Calculated properties

Within RPBE, the Sr2NiGe3(20-21) surface (P6/mmm) is found to have a RPBE molecular adsorption energy of N2 of -0.82 eV.

Ga2VO4 (Imma) was studied in r2SCAN+U, where its B_0 equals 200 GPa.

Within r2SCAN with spin-orbit coupling, tetradymite-type Bi2Te2Se (R-3m) is found to have a signed inversion gap at the r2SCAN level (positive if normal, negative if inverted) of -0.25 eV.

Within r²SCAN, MnAl5 (R-3c) is found to have an average volume per atom of 15 A^3/atom.

monoclinic KErW was studied in HSE (remark: 4f levels left out), where its theoretical direct band gap equals 5.08 eV and its theoretical band gap including spin-orbit coupling equals 5.02 eV.

Within r²SCAN, Sn7WO16 (R-3) (remark: the magnetic order is undecided) is found to have a maximum local moment m_max of 0.75 μ_B, a magnetic polarization J of 0.08 T, a magnitude of the spin polarisation of the Fermi-level density of states of 81 % and a lowest energy among non-FM spin configurations, referenced to FM of 2 meV per magnetic atom.

the Y2Ni9Ga(001) surface (Cmmm) was studied in r²SCAN, where its surface energy per unit area equals 2.0 J m-2.

Fe5Pt6Al (Cmmm) was studied in r²SCAN, where its maximum local moment m_max equals 3.32 μ_B, its magnetic polarization J equals 1.24 T, its magnitude of the spin polarisation of the Fermi-level density of states equals 51 % and its lowest energy among non-FM spin configurations, referenced to FM equals 23 meV per magnetic atom.

hcp lanthanum metal (no spin) was studied in r²SCAN, where its average volume per atom equals 38 A^3/atom. In experiments on La (Fm-3m), the volume is 37.13 Å³/atom (diffraction).

Ag8Cd4GeSi3S16 (I-4m2) was studied in r2SCANh, where its theoretical band gap equals 1.9 eV.

The hydrogen interstitial (H_i) in CuIn3As2Se2 (P-4m2) was studied in r2SCAN+rVV10, against HSE06's band edges, where its formation energy of interstitial H⁺ with the Fermi level at the valence band maximum equals 0.99 eV.

Within r²SCAN, Ba2Mn2Bi2O (P63/mmc) is found to have an E_f of -1.3 eV/atom.

Within r2SCAN+rVV10, Ag3VO4 (C2/c) is found to have an average volume per atom of 14 A^3/atom. When it is measured, the volume is 14.58 Å³/atom (100 K, diffraction).

Within the study of a defect (r2SCAN+rVV10, against HSE06's band edges), the hydrogen interstitial (H_i) in Ge2TeSe (Pm) is found to have a ΔH_f of the defect at E_F = E_VBM + E_g/2 in its most favorable growth limit of 1.30 eV.

The (001) surface of Na4HgSe3 (Cc) was studied in r2SCAN+rVV10 (remark: may be polar), where its surface energy per unit area equals 0.4 J m-2.

Within r2SCAN, from the Fermi surface, Ti3IrN (Cmcm) is found to have an average Drude plasma frequency of 2.70 eV.

Within r²SCAN, the Ba2MgAsP(001) surface (C2/m) is found to have a surface energy per unit area of 0.4 J m-2.

Within HSE, Sc2CSe (R-3m) is found to have a theoretical density of 4.63 g cm⁻³ and an energy above the lowest-energy combination of other phases of 8 meV/atom.

Within r²SCAN, Sr8Pd23AuO32 (I-4m2) is found to have a B_0 of 172 GPa.

zircon-type hafnium(IV) silicate was studied in HSE, where its theoretical direct band gap equals 7.63 eV and its theoretical band gap including spin-orbit coupling equals 7.24 eV. Experimentally, HfSiO4 (amorphous) has a band gap of 6.0 eV.

Mn3In2F8 (C2/m) was studied in r2SCAN+U+rVV10, where its B_0 equals 20 GPa.

Within r²SCAN, the TaVO5(100) surface (Pnma) is found to have an energy of adsorption E_ad of H bound to an anion of -0.08 eV.

Y3InO6 (Ia-3) (carriers: electrons) was studied in HSE, where its effective mass m* of electrons along the axis of smallest mass from the HSE06 hybrid functional equals 0.39 m0, its HSE06 electron effective mass along the heaviest direction equals 0.39 m0, its assured HSE06 electron DOS effective mass equals 0.38 m0, its HSE06 Fermi surface complexity factor for electrons equals 1, its assured electron complexity factor (HSE06) equals 1 and its minimum same-k energy spacing from the lowest conduction band to the next near the conduction band minimum in HSE06 equals 2.32 eV.

Within r²SCAN, the Ag2CdGeTeS3(010) surface (Cm) is found to have a r2SCAN molecular adsorption energy of H2 of -0.07 eV.

Within HSEsol, Ba8NiNb7O28 (Cm) is found to have a theoretical band gap of 2.3 eV.

Within derived from HSE06, and from the study of doping limits (r2SCAN, against HSE06's band edges), pyrochlore La2Hf2O7 (Fd-3m) is found to have an energy difference between the n-type and p-type doping limits of 3.97 eV.

Within r2SCAN+rVV10, 3R-niobium(IV) sulfide (R3m) is found to have a B_0 of 51 GPa. Experimentally, NbS2 (R3m) has a bulk modulus of 57 GPa (3-layer polytype, powder X-ray diffraction in a diamond anvil cell to 14 GPa).

wurtzite-stannite Cu2CdSiS4 was studied in r2SCAN+rVV10, where its magnetization M equals 0.0 μB per atom.

Within OFR2, NiCu2Zn (P4/mmm) is found to have an E_f of -0.1 eV/atom.

Within HSE, Mg2HgS3 (Cmc21) is found to have a theoretical band gap of 3.0 eV.

the Au6Zn8Sn(12-32) surface (R-3) was studied in r²SCAN, where its surface energy per unit area equals 0.8 J m-2.

Within RPBE, NbAs (I41md) is found to have a RPBE adsorption energy of O of -1.724 eV.